Simulation summary

| Formula | Symmetry | Functional | Result | expt. |
|---|---|---|---|---|
| hexagonal Ga2Be2ScLu | P-6m2 | r²SCAN | magnetic moment per atom 0.00 μB per atom | - |
| orthorhombic RhCo2Cl6 | Pnnm | r²SCAN | maximum local moment m_max 2.52 Bohr magnetons; saturation magnetic polarisation J_s 0.00 T; energy gain of the FM state over the most stable alternative spin configuration -17 meV per magnetic atom | - |
| tetragonal Nb4Ti | I4/mmm | PBE | magnetic moment per atom 0.00 μB per atom | - |
| α-lead dioxide | Pbcn | r2SCAN+rVV10 | V/N 13.5 Å^3/atom | volume = 13.49 Å³/atom (diffraction) |
| monoclinic CrBaSe3 | P21 | r²SCAN | V/N 28.1 Å^3/atom | - |
| orthorhombic Mn2CaO4 | Fddd | HSE06 | calculated minimum vertical gap between the valence and conduction bands 3.72 eV; mass density 4.28 g/cm³ | Mn2CaO4 (marokite, Pbcm): density = 4.64 g/cm³ (measured specific gravity) |
| trigonal Mg2Sr2LiN3 | P3m1 | r2SCAN+rVV10 | ΔH_f -0.77 eV per atom | - |
| hexagonal NbPdS2 | P63/mmc | r²SCAN | incompressibility 114 GPa | - |
| orthorhombic SnAlCuS4 | P222 | HSEsol | calculated electronic band gap 1.66 eV | - |
| CrB-type scandium monosilicide | - | the RPA on formation and cohesion (on PBEsol's orbitals) | E_f (RPA) -0.81 eV per atom; E_coh (RPA) 4.80 eV per atom | - |
| NiCr2O4 | I41md | r²SCAN | ΔH_f -2.05 eV per atom | NiCr2O4 (cubic, Fd-3m): formation enthalpy = -1375.7 kJ/mol (298 K) |
| triclinic NbSiSe4Br4 | P-1 | r2SCAN+D4 | mass density 4.06 g/cm³; E_hull (compound itself excluded from the hull) 34 meV atom⁻¹ | - |